First-principles data

We ran EAM (force field) on WCo₂Ni (I4/mmm) (remark: doubtful: it relaxed to a cell whose proportions differ from the given one's by over 8%) and found that its frequency of the lowest Γ-point optical mode (negative values denote imaginary frequencies) is 126.6 cm⁻¹.

We ran r²SCAN on the (100) surface plane of LaTiAlGe₂ (I4̄m2) (6.1 Å thick layer) and found that its electron work function is 4.0 eV.

When the (112̄0) surface plane of Co₂Ag₂Cu (R3m) (5.3 Å thick layer) is calculated with GGA-PBEsol, the DOS within ~0.2 eV of EF is 0.984 states/eV per atom and the highest spin moment of any atom is 1.895 Bohr magnetons.

We ran DFT-LDA on the (001) surface of LiCaAs (Pnma) (7.8 Å film) and found that its calculated lowest direct band-gap energy E_dir is 0.754 eV.

When Ta substituting for Mg (site 1 of 2) in Mg2SiO4 (P-3m1) (1 in 8) is calculated with GGA-PBEsol, the calculated largest gap near EF is 3.775 eV and the calculated gap between the highest occupied and lowest unoccupied levels is 0.000 eV. Measurements on undoped Mg2SiO4 (forsterite, Pnma) find a band gap of 8.7 eV (300 K, normal-incidence specular reflectance).

When Mn substituting for In in zinc-blende InAs (F-43m) (25% Mn) is calculated with DFT-LDA, the calculated gap between the highest occupied and lowest unoccupied levels is 0.000 eV.

We ran GGA-PBEsol on the (010) surface plane of Mg₂Y₃Au₃Zn (Amm2) (13.0 Å thick layer) and found that its surface energy γ is 1.4 J/m².

We ran r2SCAN+rVV10 on the (001) surface plane of VB₃ (C2/m) (5.5 Å thick layer) and found that its electron work function is 4.5 eV.

We ran MACE-MPA-0 (machine-learned potential) on a S_N center (next to 3 Hf and 3 Sc) in Sc₅Hf₃N₈ (R3̄m) (1 out of 16) and found that its substitution energy is 2.3 eV.

We ran GGA-PBEsol on a Sn_P center (next to 4 In) in ordered In₀.₈₇₅Al₀.₁₂₅P₀.₂₅Sb₀.₇₅ (Pm) (1 out of 4) and found that its substitution energy is 0.6 eV.

When SnGe3STe2Se (P1) is calculated with vdW-DF-cx (remark: doubtful: it includes the strain energy of another functional's geometry), the formation energy is -0.2 eV per atom.

When a vanadium dopant on a Pt site in fluorite-type PtSn₂ (Fm3̄m) (1 out of 8) is calculated with HISS, the DOS within ~0.4 eV of EF is 0.214 states/eV per atom, the spin polarisation of the electronic states near the Fermi level is -1.49 %, the total magnetic moment per cell is 2.686 Bohr magnetons and the highest spin moment of any atom is 2.619 Bohr magnetons.

We ran GGA-PBEsol on a V_Mo[0] center (site 1 of 3) in NbMo₁₁Al₄ (I4̄2m) (32 atoms per supercell) and found that its DOS within ~0.4 eV of EF is 0.578 states/eV per atom.

When Ni3Fe3Cu2 (Cmmm) is calculated with AM05, the magnetization M is 1.2 μB per atom.

We ran GGA-PBEsol on the (010) surface of Li2S (Pnma) (3.8 Å film) and found that its E_vac − E_VBM is 4.3 eV.

When P substituting for Se in a sheet of Hf2S3Se (1 in 6) is calculated with GGA-PBEsol (remark: doubtful), the electron work function is 6.2 eV.

When KRh₂As₂ (I4/mmm) is calculated with r²SCAN, the DOS within ~0.2 eV of EF is 0.307 states/eV per atom.

We ran r²SCAN on CoRuCu₁₀ (Cm) and found that its DOS within ~0.4 eV of EF is 0.522 states/eV per atom, its spin polarisation of the electronic states near the Fermi level is -19.65 %, its isotropic shear modulus μ (Hill approximation) is 52.98 GPa, its polycrystalline Young's modulus (Hill) is 144.0 GPa, its highest spin moment of any atom is 1.921 Bohr magnetons and its CoCu₅–RuCu₅ mixing energy (Amm2 endmembers as reference) is 5.599 meV/atom.

We ran r2SCAN+D3(BJ) on Ti₃VTe₈ (R3̄m) and found that its formation energy is -0.7 eV per atom.

We ran GGA-PBEsol on ordered GeS₀.₂₅Te₀.₇₅ (Cm) and found that its calculated gap between the highest occupied and lowest unoccupied levels is 0.190 eV.

When N substituting for O (site 3 of 4) in Cu4In3GaO8 (P2/m) (1 in 16) is calculated with r²SCAN, the total magnetic moment per cell is 1 Bohr magnetons and the highest spin moment of any atom is 0.180 Bohr magnetons.

We ran GGA-PBEsol on the (010) surface of Ni2AuAgSn4 (C2/m) (8.2 Å film) and found that its surface energy γ is 1.1 J/m².

We ran r²SCAN on a Cr_Sc[0] center in Sc₂IrCrO₈ (Cmmm) (24 atoms per supercell) (remark: doubtful) and found that its DOS within ~0.4 eV of EF is 0.376 states/eV per atom, its spin polarisation of the electronic states near the Fermi level is 55.16 %, its total magnetic moment per cell is 5.001 Bohr magnetons and its highest spin moment of any atom is 1.989 Bohr magnetons.

We ran GGA-PBEsol on Sc₉Bi₃CN₂ (P3̄m1) and found that its K0 is 106 GPa.

When Gd₂CoAl₄Ge₂ (I4/mmm) is calculated with r2SCAN+SOC, the magnetization M is 1.6 μB per atom.

We ran MACE-MPA-0 (machine-learned potential) on TaVN (Cm) and found that its formation energy is -0.9 eV per atom.

We ran GGA-PBEsol on Sn substituting for Au in TiAu4 (C2/m) (1 in 24) and found that its substitution energy is 1.1 eV.

When B1 gallium(III) phosphide is calculated with CHGNet 0.3.0 (machine-learned potential), the cell volume per atom is 17 Å3/atom. In experiments on GaP (F-43m), the volume is 20.24 Å³/atom (diffraction).

We ran GFN1-xTB (tight binding) on NbSi4C5 (P3m1) and found that its DOS within ~0.4 eV of EF is 0.363 states/eV per atom.

When a (110)-oriented film of Fe₂Ge (thickness t ≈ 11 Å) is calculated with DFT-LDA, the DOS within ~0.2 eV of EF is 0.771 states/eV per atom, the spin polarisation of the electronic states near the Fermi level is -32.55 % and the highest spin moment of any atom is 2.288 Bohr magnetons.

We ran r²SCAN on Ti₂PdGe₂ (P4/mbm) and found that its K0 is 150 GPa.

We ran HISS on an In_W center (6-fold site) in a sheet of WSTe (1 out of 12) and found that its total magnetic moment per cell is 1 Bohr magnetons and its highest spin moment of any atom is 0.402 Bohr magnetons.